Within PBEsol, MgCd2Hg3S6 (space group Cm) is found to have a harmonic mean of the directional hole effective masses of 0.149 m₀, an arithmetic mean of the Voigt and Reuss shear moduli of 16.57 GPa, an isotropic Young's modulus in the Voigt–Reuss–Hill (VRH) scheme of 45.53 GPa, a highest Γ-point phonon frequency of the simulation cell of 330.8 cm⁻¹, a mixing energy relative to CdHgS2 and MgHgS2 in the R3m structure of 0.469 meV per atom and a νH of 0.373.
Within MACE-MPA-0 (machine-learned potential), selenium replacing arsenic (Se_{As}) in CuAu-I ordered In0.5Ga0.5As (space group P-4m2) (1 out of 16) is found to have a substitution energy E_sub of -0.18 eV.
Within r²SCAN, a neutral gallium vacancy defect (Vac_{Ga}) in In3GaN3As (space group P3m1) (32 atoms per supercell) (remark: doubtful) is found to have a total spin magnetic moment of the cell of 0.093 μ_B and a maximum local spin moment of 0.012 μ_B.
Hf3ZrS4Se4 (space group P3m1) was studied in r2SCAN+rVV10, where its calculated min. direct gap equals 0.944 eV.
In the lab, Sb2Se3 (Pnma) shows an electron affinity of 4.15 eV. Within PBE+rVV10L, a two-dimensional (2D) nanosheet of Sb2Se3 (space group Pnma) (2-layer) is found to have an E_vac − E_CBM of 4.28 eV.
A (0 1 0)-oriented surface of HfSnO4 (hafnium tin oxide) (space group Cmmm) (film 10.4 angstroms in thickness) was studied in HSE06, where its E_vac − E_CBM equals 5.27 eV.
Within LDA, a neutral S interstitial in Mo2S3Te (space group P3m1) (24-atom cell, from the pure elements) (remark: doubtful: it includes the strain energy of another functional's geometry) is found to have an energy of formation of 0.59 eV.
In the lab, undoped Ag2O (Pn-3m) shows a band gap of 1.2 eV. Within PBEsol, a neutral oxygen vacancy defect (Vac_{O}) in Ag2O (silver oxide) (space group P4_2/nnm) ((001)-oriented, in-plane biaxial strain of +1.5%, supercell size 24 atoms) is found to have a calculated largest energy gap near the Fermi level of 0.726 eV and a calculated electronic gap between occupied and empty levels of 0.726 eV.
Within PBE, a (1 1 0)-oriented surface of LiAsSe2 (space group C2/m) (film 16.2 angstroms in thickness) is found to have an E_vac − E_CBM of 4.72 eV.
Gold replacing palladium (Au_{Pd}) (next to 3 Ca and 6 Pb) in intermetallic CaPdPb (space group P-62m) (x_Au = 16.7%) was studied in PBEsol, where its N(E) within ~0.4 eV of EF equals 0.456 states/eV per atom.
Al2NP (space group R-3m) was studied in PET-OMat-S (machine-learned potential), where its lowest q = 0 optical phonon frequency ν_opt (minus sign if imaginary) equals 207.3 cm⁻¹.
In4AlAs2Sb3 (space group Cm) was studied in PBEsol, where its ΔEf equals -0.13 eV/atom.
Within MACE-MPA-0 (machine-learned potential), a (1 1 0)-oriented surface of Heusler TiFe2Sn (film 6.3 angstroms in thickness) is found to have a surface energy per unit area of 1.83 J/m².
Within PBEsol, a neutral bismuth vacancy defect (Vac_{Bi}) (next to 2 Se and 4 Te) in a sheet of ordered Bi2Se0.5Te2.5 (20 atoms per supercell) (remark: doubtful: the cell, or its vacuum, may be too small for this result) is found to have an average displacement of first-nearest-neighbor atoms away from the defect site of 0.145 Å and a greatest distance moved by any host atom of 0.875 Å.
Within HSE06, a two-dimensional (2D) nanosheet of Sb8Se6TeS5 (remark: doubtful: a label or description may not fit the structure that was computed) is found to have a calculated band gap of 1.10 eV.
When MgGeN2 (Pna21) is measured, the band gap is 4.28 eV (film, optical transmittance). orthorhombic MgGeN2 was studied in PBE0@PBE, where its calculated min. direct gap equals 4.749 eV.
Within LDA, intermetallic Al3Co (space group Pm-3m) is found to have a N(E) within ~0.2 eV of EF of 0.363 states/eV per atom and an average electron speed at the Fermi level of 5.651 10⁵ m/s.
Measurements on NiAs (P63/mmc) find a = 3.602, c = 5.009 Å (diffraction). Within PBE, nickeline (NiAs) is found to have an a-axis length of 3.648 Å and a cell parameter along the c axis of 5.050 Å.
HfTa2Nb2C5 (hafnium tantalum niobium carbide) (space group Cm) was studied in PBE, where its N(E) within ~0.2 eV of EF equals 0.304 states/eV per atom.
Bismuth replacing tin (Bi_{Sn}) (site 2 of 2) in TiSn2NbS8 (titanium tin niobium sulfide) (space group P3m1) (1 out of 6) was studied in LDA (remark: doubtful: it includes the strain energy of another functional's geometry), where its substitution energy E_sub equals 1.58 eV.
Within rev-vdW-DF2, silicon replacing bismuth (Si_{Bi}) (3-fold site) in beta-BiI (space group C2/m) (1 out of 12) is found to have a substitution energy E_sub of 1.44 eV.
Within PBE, Cl substituting for C in a sheet of YCI (25% Cl) (remark: doubtful) is found to have a WF of 4.51 eV.
Within PBEsol, a (1 1 0)-oriented surface of VNiSi (vanadium nickel silicide) (space group F-43m) (film 3.8 angstroms in thickness) is found to have a net magnetic moment μ of 0.33 μ_B/atom.
FeCuCo2Mn2Ni2 (space group P4mm) was studied in PBE, where its net magnetic moment μ equals 1.64 μ_B/atom.
A (11-20)-oriented surface of ordered Cd0.5Zn0.5Se (space group P3m1) (film 8.4 angstroms in thickness) was studied in PBE, where its ionization potential (IP) equals 5.84 eV.
Within SCAN, Co substituting for Pd (site 1 of 2) in Pd3Ni4Ge4Si (space group Fmm2) (1 in 6) (remark: doubtful: the average over energy may be far from the value at the Fermi level itself, and can even change the other way) is found to have a N(E) within ~0.4 eV of EF of 0.463 states/eV per atom.
Within PBE, the (100) surface of Ru3Co (space group Imm2) (5.3 Å film) is found to have a N(E) within ~0.2 eV of EF of 1.528 states/eV per atom, a spin polarisation in the vicinity of the Fermi level of -9.01 % and a maximum local spin moment of 1.633 μ_B.
Experiment gives Ge2N2O (Cmc21) a volume of 13.68 Å³/atom (diffraction). Within PBEsol, Ge2N2O (space group Cmc2_1) is found to have a V/N of 13.9 Å^3/atom.
A (0 1 0)-oriented surface of intermetallic W2Mo (space group Cmmm) (film 19.1 angstroms in thickness) was studied in r²SCAN (remark: doubtful: it includes the strain energy of another functional's geometry), where its surface energy per unit area equals 3.97 J/m².
As measured, RhGe (Pnma) has a volume of 15.01 Å³/atom (diffraction). B20 RhGe was studied in MACE-MPA-0 (machine-learned potential), where its V/N equals 15.0 Å^3/atom.
As measured, SnSb2Te4 (R-3m) has a volume of 31.94 Å³/atom (diffraction). Within rev-vdW-DF2, SnSb2Te4 (space group R-3m) is found to have a V/N of 32.6 Å^3/atom.
A neutral zirconium antisite on the titanium site (Zr_{Ti}) in HfZrTiN3 (hafnium zirconium titanium nitride) (space group P3m1) (24-atom supercell, referenced to the pure elements) was studied in PBE (remark: doubtful: it includes the strain energy of another functional's geometry), where its energy of formation equals 0.37 eV.